Computed values

With MACE-MPA-0 (machine-learned potential), we obtain for PdCdInZn (space group P4mm) a minimum optical phonon frequency ω_min at the Γ point (imaginary modes negative) of 65.52 cm⁻¹.

Calculations on CuAlTe2 (space group P3m1) (under biaxial strain of -0.5% in the (0001) plane) with PBEsol yield a minimum optical phonon frequency ω_min at the Γ point (imaginary modes negative) of 33.12 cm⁻¹.

With r2SCAN, we obtain for a sheet of CdF2 (uniaxial strain of +0.8% parallel to the shortest primitive vector) a minimum optical phonon frequency ω_min at the Γ point (imaginary modes negative) of 256.0 cm⁻¹.

In experiments on GaAl2N3 (alloy, P63mc), the refractive index is 2.174 (film, in the basal plane, prism coupling at 632.8 nm). Calculations on GaAl2N3 (space group P3m1) with PBEsol yield a minimum optical phonon frequency ω_min at the Γ point (imaginary modes negative) of 144.6 cm⁻¹, a ⟨ε∞⟩ of 4.982, a polarization-averaged long-wavelength refractive index of 2.232 and a Δn (ne − no) of -0.004.

Calculations on TiSiO4 (space group Cmmm) with SevenNet-l3i5 (machine-learned potential) yield a minimum optical phonon frequency ω_min at the Γ point (imaginary modes negative) of 143.8 cm⁻¹.

Experiment gives ZnF2 (P42/mnm) a refractive index of 1.497 (rutile, single crystal). With PBEsol, we obtain for rutile ZnF2 (space group P4_2/mnm) a minimum optical phonon frequency ω_min at the Γ point (imaginary modes negative) of 57.97 cm⁻¹, a ⟨ε∞⟩ of 2.582, a polarization-averaged long-wavelength refractive index of 1.607 and a Δn (ne − no) of 0.031.

With PET-OMat-S+D3(BJ) (machine-learned potential), we obtain for β-MgCl2 (space group P-3m1) a minimum optical phonon frequency ω_min at the Γ point (imaginary modes negative) of 159.9 cm⁻¹.

Calculations on Al8Se5S3 (space group P3m1) with PET-OMat-S+D3(BJ) (machine-learned potential) yield a minimum optical phonon frequency ω_min at the Γ point (imaginary modes negative) of 15.80 cm⁻¹.

Calculations on Ga4TeSe3 (space group P3m1) (+0.5% uniaxial deformation along [0001]) with PBE+D3(BJ) yield a minimum optical phonon frequency ω_min at the Γ point (imaginary modes negative) of 21.99 cm⁻¹.

Calculations on PtAgCu2 (space group Pmm2) with PET-OMat-S (machine-learned potential) yield a minimum optical phonon frequency ω_min at the Γ point (imaginary modes negative) of 84.22 cm⁻¹.

With PBEsol, we obtain for ZrSi5C6 (space group P3m1) (on the lattice of TiSi5C6) a minimum optical phonon frequency ω_min at the Γ point (imaginary modes negative) of -41.33 cm⁻¹.

With revPBE, we obtain for NiCo2S4 (space group C2/m) a minimum optical phonon frequency ω_min at the Γ point (imaginary modes negative) of 127.2 cm⁻¹.

Calculations on CoNiSi4 (space group P4/mmm) (P = 6 GPa) with LDA yield a minimum optical phonon frequency ω_min at the Γ point (imaginary modes negative) of 195.4 cm⁻¹.

With SevenNet-l3i5+D3(BJ) (machine-learned potential), we obtain for InAlO3 (space group R3m) (+1.6% uniaxial strain along [0001], other dimensions held) a minimum optical phonon frequency ω_min at the Γ point (imaginary modes negative) of 171.1 cm⁻¹.

With PBE+D3(BJ), we obtain for 2H-GaAs a minimum optical phonon frequency ω_min at the Γ point (imaginary modes negative) of 52.08 cm⁻¹.

Calculations on fluorite-type Al2Cu (space group Fm-3m) (-3% biaxial strain in the (001) plane) with PET-OMat-S (machine-learned potential) yield a minimum optical phonon frequency ω_min at the Γ point (imaginary modes negative) of 245.5 cm⁻¹.

Calculations on HgZnTe2 (space group P3m1) (in the CdZnTe2 lattice) with PBE yield a minimum optical phonon frequency ω_min at the Γ point (imaginary modes negative) of 24.97 cm⁻¹.

Calculations on Al3As2Sb (space group Imm2) (+2.4% uniaxial deformation along [100]) with PET-MAD-S 1.6+D3(BJ) (machine-learned potential) yield a minimum optical phonon frequency ω_min at the Γ point (imaginary modes negative) of 78.71 cm⁻¹.

With PBEsol, we obtain for BC2N (space group P222_1) (under biaxial strain of -2.4% in the (010) plane) a minimum optical phonon frequency ω_min at the Γ point (imaginary modes negative) of 696.1 cm⁻¹ and a ⟨ε∞⟩ of 5.616.

Calculations on CsGeBrI2 (space group P4/mmm) (in the CsGeClI2 lattice) with PET-MAD-S 1.6 (machine-learned potential) yield a minimum optical phonon frequency ω_min at the Γ point (imaginary modes negative) of -77.28 cm⁻¹.

Calculations on Ba2TiSiO6 (space group Fm-3m) with rigid-ion Morse (force field) yield a minimum optical phonon frequency ω_min at the Γ point (imaginary modes negative) of 123.5 cm⁻¹.

With SevenNet-0 (machine-learned potential), we obtain for ScBN2 (space group R-3m) a minimum optical phonon frequency ω_min at the Γ point (imaginary modes negative) of -870.8 cm⁻¹.

With PBEsol, we obtain for FeRu (space group P4/mmm) (ε = +1% along [100], all other strain components zero) (remark: doubtful) a minimum optical phonon frequency ω_min at the Γ point (imaginary modes negative) of 153.1 cm⁻¹.

With PET-OMat-S (machine-learned potential), we obtain for WMo (space group Cmmm) a minimum optical phonon frequency ω_min at the Γ point (imaginary modes negative) of 136.4 cm⁻¹.